Mo4S6TeSe, 2D sheet, +3% in-plane biaxial strain | PET-MAD-S 1.6 (machine-learned potential) | energy relative to the unstrained cell: 22.42 meV/atom | mean in-plane stress, positive in tension: 3.754 N/m
manganous iodide (C2/m, #12), +1.6% uniaxial deformation along [010], cell otherwise fixed | rev-vdW-DF2 | calculated band gap: 1.17 eV [experiment: MnI2 (P-3m1): band gap = 4.4 eV (film, 1 layer, scanning tunnelling microscopy and spectroscopy)]
BAlSb2 (R3m), -0.5% biaxial strain in the (0001) plane | DFT-PBE | volume: 23.9 Å³ per atom
HfZrSn2Se8, 2D sheet, uniaxial strain of +2.4% parallel to the shortest primitive vector | DFT-PBEsol | transverse strain in the plane: -0.997 %
RbCuTiN2 (P-4m2, #115) | DFT-PBEsol | calculated smallest direct gap: 1.226 eV
YAl4N5 (I4/mmm, #139) | DFT-PBEsol | hole mass (harmonic mean over directions): 0.252 m_e | shear modulus (Hill average): 155.6 GPa | Young's modulus (Hill average): 374.7 GPa | elastic constant C11: 425.6 GPa | elastic constant C12: 48.73 GPa
PtPdSe2S2 (P21/c, #14), biaxially strained by +0.8% in the (001) plane | DFT-PBE (remark: doubtful: it relaxed to a cell whose proportions differ from the given one's by over 8%) | hole mass (harmonic mean over directions): 1.216 m_e | energy relative to the unstrained cell: 0.853 meV/atom | mean in-plane stress, positive in tension: 0.711 GPa
TlScTe2 (P4/mmm) | DFT-PBEsol | lowest optical phonon at the zone centre (negative if imaginary): -122.8 cm⁻¹
Sc3YAl2N6 (Cm, #8) | PET-OMAD-S (machine-learned potential) | volume: 12.7 Å³ per atom
Ru2Si (Pnma), +2% biaxial strain in the (100) plane | DFT-r2SCAN | density of states within about 0.4 eV of the Fermi level: 0.771 states/eV per atom | energy relative to the unstrained cell: 15.52 meV/atom | mean in-plane stress, positive in tension: 9.268 GPa
B3 zinc monoxide, biaxially strained by -3% in the (110) plane | PBE0@PBE | calculated smallest direct gap: 3.156 eV [experiment: unstrained ZnO (zinc blende, F-43m): band gap = 3.27 eV]
cubic lead(II) titanate (Pm-3m, #221) | MS2 | volume: 12.2 Å³ per atom [experiment: PbTiO3 (P4mm): volume = 12.67 Å³/atom (158 K, diffraction)]
CaMgCuS3 (P-6, #174), +1% strain applied along the [0001] axis | MACE-MPA-0 (machine-learned potential) | volume: 21.2 Å³ per atom
elemental iron (I4/mmm, #139) | DFT-PBE | lattice constant a: 2.421 Å | lattice constant c: 3.682 Å | density: 8.595 g/cm³ | mean distance to the nearest neighbour: 2.421 Å [experiment: Fe (bc cubic, Im-3m): density = 7.86 g/cm³ (293 K)]
AgBiPI (R3m, #160) | PET-OMat-S (machine-learned potential) | lowest optical phonon at the zone centre (negative if imaginary): 46.55 cm⁻¹
rutile hafnium(IV) oxide | GW (G0W0@PBE) | calculated smallest direct gap: 5.809 eV [experiment: HfO2 (monoclinic, P21/c): smallest direct gap = 5.61 eV (powder, 300 K, diffuse reflectance)]
V3PdCu3Mg (P4mm), -1.2% biaxial strain in the (001) plane | DFT-PBEsol (remark: doubtful: the average over energy may be far from the value at the Fermi level itself, and can even change the other way) | density of states within about 0.2 eV of the Fermi level: 0.614 states/eV per atom
Hf3GeO8 (P2/m), at 3 GPa | GLLB-SC | calculated smallest direct gap: 4.870 eV
copper | WC | density of states at the Fermi level: 0.312 states/eV per atom | mean Fermi velocity: 10.75 10⁵ m/s
muriate of potash | DFT-r2SCAN (remark: without LO-TO splitting) | highest zone-center phonon frequency: 147 cm⁻¹ [experiment: highest zone-centre phonon = 145.4 cm⁻¹]
Ca2CdNiO6 (P4/mmm, #123), lattice parameters set to Ca2MnNiO6 values | DFT-PBEsol | density of states within about 0.2 eV of the Fermi level: 0.650 states/eV per atom | spin polarisation near the Fermi level: -54.21 % | largest spin moment on one atom: 0.272 μB
beta-trigermanium tetranitride (P63/m, #176), +2% uniaxial deformation along [0001], cell otherwise fixed | HSE06@PBE | calculated band gap: 3.04 eV
Cs2HgSe (Fm-3m) | DFT-PBEsol | calculated band gap: 1.66 eV
vanadium(IV) selenide (P-3m1, #164) | DFT (LDA) | density of states within about 0.2 eV of the Fermi level: 0.758 states/eV per atom | mean Fermi velocity: 3.230 10⁵ m/s